{"compound": "Li6HgO4", "space_group": "No. 137", "method": "PBE", "harmonic average of the effective mass of holes over crystal directions [mₑ]": 2.114}
{"compound": "Mg3CdS4", "space_group": "P-43m", "system": "-4.5% biaxial strain in the (111) plane", "method": "PBEsol", "harmonic average of the effective mass of holes over crystal directions [mₑ]": 0.576, "strain energy Es [meV per atom]": 31.08, "avg. in-plane stress (+ = tension) [GPa]": -4.845}
{"compound": "WMoSe3Te", "space_group": "P3m1", "system": "-0.75% uniaxial strain along [11-20]", "method": "rev-vdW-DF2", "mean lateral strain ε_lat [%]": 0.140}
{"compound": "K2NiO2", "space_group": "I4/mmm", "system": "-3% biaxial strain in the (001) plane", "method": "PBEsol", "lattice strain perpendicular to the (001) planes [%]": 1.581}
{"compound": "alpha-gallium", "system": "-1% uniaxial strain along [010]", "method": "PET-OMat-S (machine-learned potential)", "remark": "without LO-TO splitting", "highest-frequency Γ mode without LO–TO splitting [cm⁻¹]": 223, "measured": "unstrained Ga (Cmce): highest zone-centre phonon = 246 cm⁻¹ (Raman scattering)"}
{"compound": "Hf2TiS3Se3", "space_group": "No. 156", "method": "PBE0", "calculated smallest direct gap [eV]": 1.668}
{"compound": "Cd6SSe5", "space_group": "No. 156", "method": "HSE06+D3(BJ)", "calculated band gap [eV]": 1.54}
{"compound": "Ga2AlP3", "space_group": "No. 156", "system": "-1.2% biaxial strain in the (0001) plane", "method": "MACE-MPA-0+D3(BJ) (machine-learned potential)", "remark": "without LO-TO splitting", "highest-frequency Γ mode without LO–TO splitting [cm⁻¹]": 453}
{"compound": "IrCo3", "space_group": "No. 65", "system": "-3% biaxial strain in the (001) plane", "method": "PBEsol", "magnetic moment [μB per atom]": 1.02}
{"compound": "LiMg2Pt", "space_group": "No. 225", "system": "-0.5% biaxial strain in the (001) plane", "method": "PBE", "remark": "without LO-TO splitting", "highest-frequency Γ mode without LO–TO splitting [cm⁻¹]": 393}
{"compound": "ordered Ge0.625Si0.375", "space_group": "No. 160", "method": "B3LYP", "calculated band gap [eV]": 1.47}
{"compound": "ordered Sn0.5Ge0.25Si0.25O2", "space_group": "No. 44", "system": "-3.6% biaxial strain in the (001) plane, other dimensions held", "method": "PBE", "remark": "doubtful", "strain energy Es [meV per atom]": 37.76}
{"compound": "CdZnSeTe", "space_group": "Pmm2", "method": "PET-MAD-S 1.6 (machine-learned potential)", "cell volume per atom [A^3/atom]": 28.6}
{"compound": "Ga3AlP3As", "space_group": "Amm2", "system": "-1.2% uniaxial strain along [100]", "method": "PET-OMAD-S+D3(BJ) (machine-learned potential)", "cell volume per atom [A^3/atom]": 20.1}
{"compound": "ordered Hg0.5Zn0.5Te", "space_group": "No. 115", "system": "-1.5% uniaxial strain along [001]", "method": "Stillinger-Weber (force field)", "lowest zone-center optical phonon frequency (negative if imaginary) [cm⁻¹]": 63.54}
{"compound": "Ti2Si3C5", "space_group": "No. 160", "method": "PBEsol", "formation energy from the elements [eV per atom]": -0.15}
{"compound": "Zr3Ge3N8", "space_group": "No. 166", "method": "SevenNet-0 (machine-learned potential)", "remark": "without LO-TO splitting", "highest-frequency Γ mode without LO–TO splitting [cm⁻¹]": 807}
{"compound": "Be2SnSe6O", "system": "2D slab", "method": "PBE", "ionization potential [eV]": 5.94}
{"compound": "ordered Sn0.5Si0.5O2", "space_group": "No. 5", "method": "PBEsol", "G_VRH [GPa]": 12.93, "VRH-averaged elastic modulus E [GPa]": 32.34, "Poisson's ratio from the Hill-averaged bulk and shear moduli": 0.251, "longitudinal acoustic velocity (polycrystalline average) [km/s]": 3.446, "polycrystalline shear wave velocity [km/s]": 1.988}
{"compound": "Sr4Mn6MoO16", "space_group": "No. 217", "method": "PBE+U", "magnetic moment [μB per atom]": 0.89}
{"compound": "ordered Sn0.1Si0.4Ge0.5", "space_group": "No. 160", "system": "-2% biaxial strain in the (0001) plane", "method": "GFN1-xTB (tight binding)", "density of states within about 0.2 eV of the Fermi energy [states/eV per atom]": 0.096}
{"compound": "In2GaP3", "space_group": "No. 44", "system": "-1.6% uniaxial strain along [010]", "method": "PBEsol", "cell volume per atom [A^3/atom]": 23.3}
{"compound": "BaPbSn2O6", "space_group": "No. 123", "system": "at 5 GPa", "method": "PBE", "cell volume per atom [A^3/atom]": 14.2}
{"compound": "cobalt aluminide", "space_group": "No. 198", "method": "r2SCAN+rVV10", "remark": "doubtful: the gap is so narrow that the bands may be crossed or inverted", "calculated smallest direct gap [eV]": 0.052}
{"compound": "Rb2SiF6", "space_group": "Fm-3m", "system": "+1% uniaxial strain along [111], other dimensions held", "method": "PET-MAD-S 1.6 (machine-learned potential)", "strain energy Es [meV per atom]": 0.195, "uniaxial stress σ (positive in tension) [GPa]": 0.373}
{"compound": "Li2AgH3", "space_group": "No. 12", "method": "SevenNet-0+D3(BJ) (machine-learned potential)", "lowest zone-center optical phonon frequency (negative if imaginary) [cm⁻¹]": 66.92}
{"compound": "Cd8Se3Te5", "space_group": "Pm", "system": "Pm order with 54% unlike pairs", "method": "LDA", "cell volume per atom [A^3/atom]": 30.9}
{"compound": "InAlN2", "space_group": "Cm", "system": "+2.4% biaxial strain in the (100) plane", "method": "PET-OMAD-S (machine-learned potential)", "cell volume per atom [A^3/atom]": 13.2}
{"compound": "rhombohedral chromium tribromide", "system": "-1% uniaxial strain along [1-100]", "method": "WC", "maximum local spin moment [μ_B]": 3.085, "measured": "unstrained CrBr3 (rhombohedral layered, R-3): ordered moment = 2.74 μB (for Cr, 6 K, neutron powder diffraction)"}
{"compound": "2H-tungsten diselenide", "system": "+2% uniaxial strain along [1-100]", "method": "PBE+D3(BJ)", "harmonic average of the effective mass of holes over crystal directions [mₑ]": 0.783, "strain energy Es [meV per atom]": 4.490, "uniaxial stress σ (positive in tension) [GPa]": 3.623, "measured": "WSe2 (2H (Bernal-stacked) bilayer, P63/mmc): hole mass = 0.38 m_e (few layers, 2 layers, scanning SET compressibility)"}
{"compound": "tetragonal perovskite BTO", "method": "PBE", "remark": "without LO-TO splitting", "highest-frequency Γ mode without LO–TO splitting [cm⁻¹]": 573, "measured": "highest zone-centre phonon = 515 cm⁻¹ (single crystal, Raman)"}
{"compound": "TiNbCo4", "space_group": "No. 216", "system": "+1.5% biaxial strain in the (110) plane", "method": "PBEsol", "cell volume per atom [A^3/atom]": 12.2}